DFT results

- lithium antimonate (LiSbO3) [C2/m, no. 12]: r²SCAN volume 12 Å³ per atom; vs expt.: LiSbO3 (Pnna): volume = 10.78 Å³/atom (diffraction)
- tantala (Ta2O5) [I-4m2, no. 119]: r²SCAN volume 14 Å³ per atom; vs expt.: Ta2O5 (Pmmm): volume = 12.73 Å³/atom (diffraction)
- Zn(OH)F [Pnma]: HSE volume 9 Å³ per atom; vs expt.: volume = 9.38 Å³/atom (diffraction)
- Ti23RhO48 [Cm, no. 8]: r²SCAN+U volume 12 Å³ per atom
- ordered ZrIn0.25Ga2.75 [I4/mmm, no. 139]: r²SCAN volume 18 Å³ per atom
- SnZrCs2Te4 [P2/m, no. 10]: r²SCAN+rVV10 volume 38 Å³ per atom
- Zn19Ni10Ca [P4/m, no. 83]: r²SCAN volume 13 Å³ per atom
- Ta5TiC2N [Cm, no. 8]: r²SCAN volume 13 Å³ per atom
- Ga3SbAs2 [Cmc2_1, no. 36]: r²SCAN volume 25 Å³ per atom
- TaTlO4 [P2/c, no. 13]: HSE volume 13 Å³ per atom
- ordered BeSn0.5Si0.5P2 [I-4, no. 82]: HSE volume 18 Å³ per atom
- TiAu2MgO4 [C2/m, no. 12]: HSE volume 12 Å³ per atom
- TiZn3Ge2O9 [P-3, no. 147]: r²SCAN+rVV10 volume 10 Å³ per atom
- NbMn6Ge6 [P6/mmm]: r²SCAN volume 14 Å³ per atom
- GeTe2 [P21/c]: r²SCAN+D4 volume 35 Å³ per atom
- AlMnCo2 [Fm-3m, no. 225]: r²SCAN volume 11 Å³ per atom
- SnZnAsP [I2_12_12_1, no. 24]: r²SCAN+rVV10 volume 24 Å³ per atom
- sulvanite-type copper tantalum telluride: r²SCAN volume 26 Å³ per atom
- Ga4Co5As2 [R-3m, no. 166]: r²SCAN volume 14 Å³ per atom
- NaBiTe2 [R-3m]: r²SCANh volume 33 Å³ per atom
- silver antimony sulfide (AgSbS2) [Pnma, no. 62]: r²SCAN+D4 volume 23 Å³ per atom; vs expt.: AgSbS2 (C2/c): volume = 23.17 Å³/atom (diffraction)
- LiMgNi3Al2 [I4mm]: r²SCAN volume 13 Å³ per atom
- tetragonal bismuth chloride oxide [P4/nmm, no. 129]: r²SCAN+D4 volume 19 Å³ per atom; vs expt.: volume = 18.52 Å³/atom (diffraction)
- W3VNi2Cu2O16 [P2, no. 3]: r²SCAN volume 10 Å³ per atom
- triclinic copper(II) tungstate: r²SCAN+U+rVV10 volume 11 Å³ per atom; vs expt.: volume = 11.10 Å³/atom (diffraction)
- Sc2Ni2In [Cmmm]: GGA-PBEsol volume 17 Å³ per atom
- TiCaN2 [Cmc2_1, no. 36]: r²SCAN volume 14 Å³ per atom; vs expt.: TiCaN2 (Pmmn): volume = 13.41 Å³/atom (293 K, diffraction)
- Al4La2O9 [Pbam, no. 55]: r²SCAN volume 12 Å³ per atom
- InGa2Te3 [C2/m]: r²SCAN+rVV10 volume 35 Å³ per atom
- RbIn3As2Te2 [I-4m2]: r²SCAN+rVV10 volume 33 Å³ per atom
- Ba2SrB2N4 [Fd-3m]: r²SCAN volume 18 Å³ per atom
- Na3GeTe3 [P2_1/c, no. 14]: r²SCAN+rVV10 volume 31 Å³ per atom